Simulation summary

* HgS$_2$ [No. 205]: SCAN mean atomic volume 22.2 A^3/atom
* SnHf$_2$SiO$_8$ [No. 3]: GGA-PBE cell length a 4.714 Å, cell parameter along the b axis 5.577 Å, c 5.090 Å, mass per unit volume 7.850 g cm⁻³, mean nearest-neighbour distance 1.917 Å, lattice parameter β (conventional cell) 92.82 degrees
* K$_6$Mn$_2$O$_5$ [No. 136]: PBE+U cell length a 6.834 Å, c 12.29 Å
* ScCu$_2$InO$_4$ [No. 10]: SevenNet-0 (machine-learned potential) G$_H$ 31.95 GPa, Hill-averaged Young's modulus 88.58 GPa, Poisson's ratio (Hill) 0.386, polycrystalline longitudinal sound velocity 5.691 km s⁻¹, isotropic aggregate V$_S$ 2.450 km s⁻¹, θ$_D$ from elastic constants 344.6 K
* Ag$_2$Cu$_3$NiAl$_2$ [No. 160], at 3 GPa: r²SCAN mean density of states in a window of roughly ±0.2 eV centred on E$_F$ 0.300 states/eV per atom
* Ta2NbN3 [P-6]: PET-MAD-S 1.6 (machine-learned potential) mean atomic volume 11.5 A^3/atom
* cubic TiF$_3$: GGA-PBEsol mean atomic volume 14.9 A^3/atom [experiment: TiF3 (R-3c): volume = 14.53 Å³/atom (diffraction)]
* BeS$_3$ [No. 113]: WC (remark: doubtful: it relaxed to a cell whose proportions differ from the given one's by over 8%) mean atomic volume 17.9 A^3/atom
* ZrTi$_2$TaSi$_4$ [No. 47], at 16 GPa: GGA-PBE mean density of states in a window of roughly ±0.2 eV centred on E$_F$ 0.499 states/eV per atom
* GeSn2C2 [R3m]: r2SCAN+rVV10 mean atomic volume 17.0 A^3/atom
* TaAl3 [Cmmm]: PET-OMat-S (machine-learned potential) mean atomic volume 16.5 A^3/atom [experiment: TaAl3 (I4/mmm): volume = 15.75 Å³/atom (293 K, diffraction)]
* tolbachite (CuCl2) [C2/m]: r2SCANh computed band gap E$_g$ 1.89 eV
* W$_2$Mo$_2$S$_7$Se [No. 156], at 0.5 GPa: r2SCAN+D3(BJ) mean atomic volume 18.0 A^3/atom
* Hf$_2$Zr$_3$N$_5$ [No. 12], -2.4% biaxial strain in the (010) plane: GGA-PBEsol longest Hf–X distance (X = first-shell neighbor) 2.253 Å, strain along the (010) plane normal 1.829 %
* In2GaAs3 [P3m1]: GGA-PBE ΔE$_f$ -0.25 eV per atom
* B$_4$N$_3$As [No. 187]: LDA mean atomic volume 11.0 A^3/atom